Calculated properties

In the lab, unstrained NbSiAs (P4/nmm) shows a resistivity of 410 μΩ cm (300 K). Calculations on NbSiAs (space group P4/nmm) (+2% biaxial strain in the (001) plane) with DFT (PBEsol) yield a ρ_ab (phonon-limited, 300 K) of 45.24 μΩ cm, a phonon-limited electrical resistivity ρ_c at 300 K of 44.56 μΩ cm, an electron-phonon coupling strength λ of 0.195 and an electron mean free path (EMFP) at 300 K of 10.22 nm.
In experiments on unstrained Al (Fm-3m), the resistivity is 2.655 μΩ cm (293 K, 99.96% pure) and the electron–phonon coupling constant is 0.38 (by McMillan's formula). In experiments on unstrained Al (fcc, Fm-3m), the resistivity is 2.6 μΩ cm (273 K). With DFT (PBEsol), we obtain for fcc Al ((001) plane strained biaxially by -0.75%) (remark: doubtful: the k-mesh, or the interpolation on it, may be too coarse) a ρ_ab (phonon-limited, 300 K) of 2.263 μΩ cm, a phonon-limited electrical resistivity ρ_c at 300 K of 2.240 μΩ cm, an electron-phonon coupling strength λ of 0.394 and an electron mean free path (EMFP) at 300 K of 24.02 nm.
When Nb2C (hcp, P63/mmc) is measured, the resistivity is 65 μΩ cm (298 K). Calculations on Nb₂C (space group P-3m1) with DFT (PBEsol) yield a ρ_ab (phonon-limited, 300 K) of 35.38 μΩ cm, a phonon-limited electrical resistivity ρ_c at 300 K of 33.55 μΩ cm, an electron-phonon coupling strength λ of 0.397 and an electron mean free path (EMFP) at 300 K of 7.171 nm.
Calculations on WTiN (space group R3m) (constrained to the WMoN lattice) with DFT (PBEsol) yield a ρ_ab (phonon-limited, 300 K) of 46.09 μΩ cm, a phonon-limited electrical resistivity ρ_c at 300 K of 33.55 μΩ cm, an electron-phonon coupling strength λ of 0.837 and an electron mean free path (EMFP) at 300 K of 2.460 nm.
With DFT (PBEsol), we obtain for NbVN2 (space group P-6m2) (remark: doubtful) a ρ_ab (phonon-limited, 300 K) of 26.83 μΩ cm, a phonon-limited electrical resistivity ρ_c at 300 K of 44.76 μΩ cm, an electron-phonon coupling strength λ of 0.098 and an electron mean free path (EMFP) at 300 K of 19.86 nm.
Calculations on AgAl₃ (space group P-3m1) with r2SCAN meta-GGA yield a ρ_ab (phonon-limited, 300 K) of 5.428 μΩ cm, a phonon-limited electrical resistivity ρ_c at 300 K of 5.165 μΩ cm, an electron-phonon coupling strength λ of 0.427 and an electron mean free path (EMFP) at 300 K of 15.37 nm.
Experiment gives Mo (bcc, Im-3m) an electron–phonon coupling constant of 0.41 (by McMillan's formula, Coulomb pseudopotential taken as 0.13). Experiment gives unstrained Mo (Im-3m) a resistivity of 5.3 μΩ cm (295 K). Experiment gives unstrained Mo (bcc, Im-3m) a resistivity of 5.4 μΩ cm (ideal (bulk) value). Calculations on Mo (space group Im-3m) (+3% uniaxial strain along [111]) with r2SCAN meta-GGA yield a ρ_ab (phonon-limited, 300 K) of 5.665 μΩ cm, a phonon-limited electrical resistivity ρ_c at 300 K of 5.667 μΩ cm, an electron-phonon coupling strength λ of 0.429 and an electron mean free path (EMFP) at 300 K of 12.78 nm.
With DFT (PBEsol), we obtain for NiCuAl₂ (space group P4/mmm) (constrained to the RuCuAl₂ lattice) a ρ_ab (phonon-limited, 300 K) of 8.952 μΩ cm, a phonon-limited electrical resistivity ρ_c at 300 K of 9.917 μΩ cm, an electron-phonon coupling strength λ of 0.358 and an electron mean free path (EMFP) at 300 K of 13.57 nm.
Calculations on TiWN2 (space group P-6m2) with r2SCAN meta-GGA (remark: doubtful) yield a ρ_ab (phonon-limited, 300 K) of 25.32 μΩ cm, a phonon-limited electrical resistivity ρ_c at 300 K of 54.82 μΩ cm, an electron-phonon coupling strength λ of 0.096 and an electron mean free path (EMFP) at 300 K of 20.05 nm.
With DFT (PBEsol), we obtain for Zr₂Ni (space group I4/mcm) (at p = 3 GPa) a ρ_ab (phonon-limited, 300 K) of 59.70 μΩ cm, a phonon-limited electrical resistivity ρ_c at 300 K of 65.83 μΩ cm and an electron mean free path (EMFP) at 300 K of 2.443 nm.
Calculations on L10 NiCu with DFT (PBEsol) yield a ρ_ab (phonon-limited, 300 K) of 3.966 μΩ cm, a phonon-limited electrical resistivity ρ_c at 300 K of 4.267 μΩ cm, an electron-phonon coupling strength λ of 0.124 and an electron mean free path (EMFP) at 300 K of 18.99 nm.
Calculations on MoH₂ (space group I4/mmm) (constrained to the TiH₂ lattice) with DFT (PBEsol) yield a ρ_ab (phonon-limited, 300 K) of 21.66 μΩ cm, a phonon-limited electrical resistivity ρ_c at 300 K of 25.48 μΩ cm, an electron-phonon coupling strength λ of 0.989 and an electron mean free path (EMFP) at 300 K of 2.615 nm.
Measurements on unstrained ZrN (Fm-3m) find an electron–phonon coupling constant of 0.6266 (by McMillan's formula). Measurements on unstrained ZrN (cubic (A1), Fm-3m) find a resistivity of 13.6 μΩ cm. With r2SCAN meta-GGA, we obtain for rock-salt ZrN (space group Fm-3m) (+3.6% biaxial strain in the (001) plane, other dimensions held) a ρ_ab (phonon-limited, 300 K) of 25.92 μΩ cm, a phonon-limited electrical resistivity ρ_c at 300 K of 17.46 μΩ cm, an electron-phonon coupling strength λ of 1.135 and an electron mean free path (EMFP) at 300 K of 3.256 nm.
Experimentally, WP (Pnma) has an electron–phonon coupling constant of 0.453 (single crystal, by McMillan's formula, McMillan formula). Experimentally, WP (orthorhombic MnP-type (B31), Pnma) has a resistivity of 40 μΩ cm (single crystal, 295 K, four-probe resistivity). With DFT (PBEsol), we obtain for WP (space group P-6m2) a ρ_ab (phonon-limited, 300 K) of 11.97 μΩ cm, a phonon-limited electrical resistivity ρ_c at 300 K of 7.082 μΩ cm, an electron-phonon coupling strength λ of 0.300 and an electron mean free path (EMFP) at 300 K of 10.90 nm.
In the lab, NbN (Fm-3m) at ambient pressure shows an electron–phonon coupling constant of 0.906 (by McMillan's formula). In the lab, NbN (cubic, Fm-3m) at ambient pressure shows a resistivity of 58 μΩ cm. In the lab, NbN (phase not stated) at ambient pressure shows a resistivity of 78 μΩ cm. Calculations on δ′-NbN (at p = 8 GPa) with r2SCAN meta-GGA yield a ρ_ab (phonon-limited, 300 K) of 17.47 μΩ cm, a phonon-limited electrical resistivity ρ_c at 300 K of 14.08 μΩ cm, an electron-phonon coupling strength λ of 0.178 and an electron mean free path (EMFP) at 300 K of 16.71 nm.
With DFT (PBEsol), we obtain for ordered Ta₀.₅Nb₀.₅C (space group P-6m2) (remark: doubtful) a ρ_ab (phonon-limited, 300 K) of 69.42 μΩ cm, a phonon-limited electrical resistivity ρ_c at 300 K of 107.9 μΩ cm, an electron-phonon coupling strength λ of 2.018 and an electron mean free path (EMFP) at 300 K of 1.083 nm.
In the lab, unstrained In (I4/mmm) shows a resistivity of 8.33 μΩ cm (in the basal plane, 298 K). In the lab, unstrained In (fct, I4/mmm) shows an electron–phonon coupling constant of 0.834 (tunnelling spectroscopy). In the lab, unstrained In (tetragonal, I4/mmm) shows a resistivity of 8 μΩ cm (single crystal, along c, 298 K). With DFT (PBEsol), we obtain for In (space group I4/mmm) (+1% biaxial strain in the (001) plane) a ρ_ab (phonon-limited, 300 K) of 8.237 μΩ cm, a phonon-limited electrical resistivity ρ_c at 300 K of 8.671 μΩ cm, an electron-phonon coupling strength λ of 0.991 and an electron mean free path (EMFP) at 300 K of 8.751 nm.
When unstrained Li (Im-3m) is measured, the resistivity is 9.47 μΩ cm (298 K). When unstrained Li (bcc, Im-3m) is measured, the resistivity is 8.5 μΩ cm. When unstrained Li (phase not stated) is measured, the electron–phonon coupling constant is 0.41 (empirical, from tunnelling, Tc and specific heat). Calculations on hcp Li (space group P6₃/mmc) ([0001] axis strained by +3%, remaining dimensions unchanged) with DFT (PBEsol) yield a ρ_ab (phonon-limited, 300 K) of 9.332 μΩ cm, a phonon-limited electrical resistivity ρ_c at 300 K of 10.24 μΩ cm, an electron-phonon coupling strength λ of 0.348 and an electron mean free path (EMFP) at 300 K of 10.89 nm.
Calculations on B11 ZrAg with DFT (PBEsol) yield a ρ_ab (phonon-limited, 300 K) of 14.11 μΩ cm, a phonon-limited electrical resistivity ρ_c at 300 K of 15.89 μΩ cm, an electron-phonon coupling strength λ of 0.269 and an electron mean free path (EMFP) at 300 K of 9.205 nm.
Calculations on HfTaCN (space group P3m1) with DFT (PBEsol) yield a ρ_ab (phonon-limited, 300 K) of 32.31 μΩ cm, a phonon-limited electrical resistivity ρ_c at 300 K of 14.63 μΩ cm, an electron-phonon coupling strength λ of 0.350 and an electron mean free path (EMFP) at 300 K of 10.40 nm.
With DFT (PBEsol), we obtain for Ti₂Ag (space group I4/mmm) ((001) plane strained biaxially by +1.5%) a ρ_ab (phonon-limited, 300 K) of 24.92 μΩ cm, a phonon-limited electrical resistivity ρ_c at 300 K of 15.79 μΩ cm, an electron-phonon coupling strength λ of 0.273 and an electron mean free path (EMFP) at 300 K of 7.828 nm.
Calculations on TaW₂CN₂ (space group P-6m2) (constrained to the TaNb₂CN₂ lattice) with r2SCAN meta-GGA yield a ρ_ab (phonon-limited, 300 K) of 24.78 μΩ cm, a phonon-limited electrical resistivity ρ_c at 300 K of 24.76 μΩ cm, an electron-phonon coupling strength λ of 0.458 and an electron mean free path (EMFP) at 300 K of 5.905 nm.
Measurements on unstrained Ir (Fm-3m) find a resistivity of 5.3 μΩ cm (298 K, near room temperature). Measurements on unstrained Ir (fcc, Fm-3m) find a resistivity of 4.9 μΩ cm and an electron–phonon coupling constant of 0.35. Calculations on face-centered cubic Ir ((001) plane strained biaxially by -1.5%) with r2SCAN meta-GGA yield a ρ_ab (phonon-limited, 300 K) of 4.401 μΩ cm, a phonon-limited electrical resistivity ρ_c at 300 K of 4.229 μΩ cm, an electron-phonon coupling strength λ of 0.412 and an electron mean free path (EMFP) at 300 K of 9.118 nm.
When unstrained W (Im-3m) is measured, the resistivity is 5.3 μΩ cm and the electron–phonon coupling constant is 0.28 (by McMillan's formula). When unstrained W (bcc, Im-3m) is measured, the resistivity is 5.3 μΩ cm (296 K). With r2SCAN meta-GGA, we obtain for W (space group Im-3m) (+2% biaxial strain in the (111) plane) a ρ_ab (phonon-limited, 300 K) of 5.773 μΩ cm, a phonon-limited electrical resistivity ρ_c at 300 K of 5.392 μΩ cm, an electron-phonon coupling strength λ of 0.266 and an electron mean free path (EMFP) at 300 K of 18.23 nm.
Calculations on ordered Zr₀.₅Hf₀.₅C (space group P4/mmm) with r2SCAN meta-GGA yield a ρ_ab (phonon-limited, 300 K) of 16.82 μΩ cm, a phonon-limited electrical resistivity ρ_c at 300 K of 15.34 μΩ cm, an electron-phonon coupling strength λ of 0.183 and an electron mean free path (EMFP) at 300 K of 23.17 nm.
Calculations on TiZr₂N₃ (space group I4/mmm) with DFT (PBEsol) yield a ρ_ab (phonon-limited, 300 K) of 23.86 μΩ cm, a phonon-limited electrical resistivity ρ_c at 300 K of 29.63 μΩ cm, an electron-phonon coupling strength λ of 1.008 and an electron mean free path (EMFP) at 300 K of 3.316 nm.
As measured, unstrained ZrB2 (hexagonal, P6/mmm) has a resistivity of 9.2 μΩ cm. Calculations on ZrB₂ (space group P6/mmm) (constrained to the TiB₂ lattice) with DFT (PBEsol) yield a ρ_ab (phonon-limited, 300 K) of 2.424 μΩ cm, a phonon-limited electrical resistivity ρ_c at 300 K of 3.160 μΩ cm, an electron-phonon coupling strength λ of 0.096 and an electron mean free path (EMFP) at 300 K of 86.42 nm.
Calculations on LaAl₄ (space group I4/mmm) with DFT (PBEsol) yield a ρ_ab (phonon-limited, 300 K) of 21.92 μΩ cm, a phonon-limited electrical resistivity ρ_c at 300 K of 16.53 μΩ cm, an electron-phonon coupling strength λ of 0.447 and an electron mean free path (EMFP) at 300 K of 7.098 nm.
Calculations on InAuPdCu (space group P3m1) (on the lattice of InAuPdSn) with DFT (PBEsol) yield a ρ_ab (phonon-limited, 300 K) of 15.57 μΩ cm, a phonon-limited electrical resistivity ρ_c at 300 K of 17.06 μΩ cm, an electron-phonon coupling strength λ of 0.452 and an electron mean free path (EMFP) at 300 K of 8.579 nm.
In the lab, unstrained Ti2AlC (P63/mmc) shows a resistivity of 36 μΩ cm (295 K). With DFT (PBEsol), we obtain for Ti₂AlC MAX phase ((0001) plane strained biaxially by +1.5%) a ρ_ab (phonon-limited, 300 K) of 8.907 μΩ cm, a phonon-limited electrical resistivity ρ_c at 300 K of 35.24 μΩ cm, an electron-phonon coupling strength λ of 0.156 and an electron mean free path (EMFP) at 300 K of 15.28 nm.
As measured, MoC (hexagonal) has a resistivity of 50 μΩ cm. As measured, MoC (phase not stated) has a resistivity of 49 μΩ cm (293 K) and an electron–phonon coupling constant of 0.67. With r2SCAN meta-GGA, we obtain for γ-MoC a ρ_ab (phonon-limited, 300 K) of 7.834 μΩ cm, a phonon-limited electrical resistivity ρ_c at 300 K of 10.10 μΩ cm, an electron-phonon coupling strength λ of 0.182 and an electron mean free path (EMFP) at 300 K of 22.64 nm.
Measurements on unstrained LaIrSi3 (BaNiSn3-type tetragonal, I4mm) find an electron–phonon coupling constant of 0.41 (ceramic, by McMillan's formula, McMillan inversion of heat capacity data). With DFT (PBEsol), we obtain for LaIrSi₃ (space group I4mm) ((001) plane strained biaxially by -2%) a ρ_ab (phonon-limited, 300 K) of 22.42 μΩ cm, a phonon-limited electrical resistivity ρ_c at 300 K of 24.86 μΩ cm, an electron-phonon coupling strength λ of 0.349 and an electron mean free path (EMFP) at 300 K of 9.233 nm.